At the LDA level, Fe at the Cu position (site 2 of 2) in CdCuO2 in P3m1 (dopant: Fe, 25%) (remark: doubtful) shows a spin polarization near the Fermi level of -5.16 % and a net spin magnetic moment per cell of 4.371 μB.
At the PBEsol level, GaAlNAs in P3m1 shows an electronic density of states near the Fermi level (within about 0.4 eV) of 0.122 states/eV per atom.
At the MACE-MPA-0+D3(BJ) (machine-learned potential) level, a neutral O interstitial in Sb2Se3 in Pnma (40-atom cell, Sb-rich) shows an E_f of -1.26 eV.
At the rSCAN level, the ordered CdS0.5Te0.5(11-20) surface in R3m (4.4 Å thick film) shows a VBM depth below vacuum of 6.00 eV.
At the SevenNet-l3i5+D3(BJ) (machine-learned potential) level, the neutral O vacancy (5-fold site) in orthorhombic KNbO3 (relative to the pure elements, supercell of 30 atoms) shows an E_f of 5.18 eV.
At the HSE06@PBE level, the AlInO3(11-20) surface in R3c (10.3 Å thick film) shows a VBM depth below vacuum of 7.79 eV.
At the HSEsol level, the (110) surface of ZnTe in F-43m (8.7 Å film) shows a calculated bandgap of 2.54 eV. When bulk ZnTe (cubic, F-43m) is measured, the band gap is 2.26 eV (300 K).
According to HSEsol, a 2D sheet of MoSSe (remark: doubtful) has a CBM depth below vacuum of 4.26 eV.
At the r²SCAN level, the thortveitite-type Mg2As2O7(110) surface (5.2 Å thick film) shows a calculated minimum direct band gap of 3.767 eV.
At the PET-OMAD-S (machine-learned potential) level, PbSi2Ge3 in Pmn2_1 shows a bulk elastic modulus of 60 GPa.
At the r²SCAN level, the Na3In2CoO6(010) surface in C2/m (9.4 Å thick film) shows a CBM depth below vacuum of 2.96 eV.
At the MACE-MPA-0 (machine-learned potential) level, Ta2NbWCo12 in I4/mmm shows a ΔE_f of -0.17 eV per atom.
According to PBEsol, the TiVN2(110) surface in P4/mmm (6.2 Å thick film) has a mean nearest-neighbor separation of 2.002 angstrom, a separation of the film's two opposite outermost atomic planes of 4.305 angstrom and a shortest nearest-neighbor distance of 1.893 angstrom.
At the PBEsol level, InGa5Sc2N8 in P-42m shows a unit cell dimension a of 4.627 angstrom and a c-axis length of 9.364 angstrom.
According to LDA, a 2D sheet of alpha-GeS (4 monolayers) has a VBM depth below vacuum of 5.11 eV. Experiment gives GeS (orthorhombic layered, Pnma) an ionisation energy of 5.74 eV (XPS).
At the rev-vdW-DF2 level, Ta at the Mo position (site 1 of 3) in ordered W0.25Mo0.75Se2 in Pmm2 (on 1 of 6 sublattice sites) shows a unit cell dimension a of 3.329 angstrom, a unit cell dimension b of 12.88 angstrom, a c-axis length of 5.766 angstrom, a mean dopant–neighbour distance over the 6 closest atoms of 2.569 angstrom and a change in average atomic volume of 0.354 %.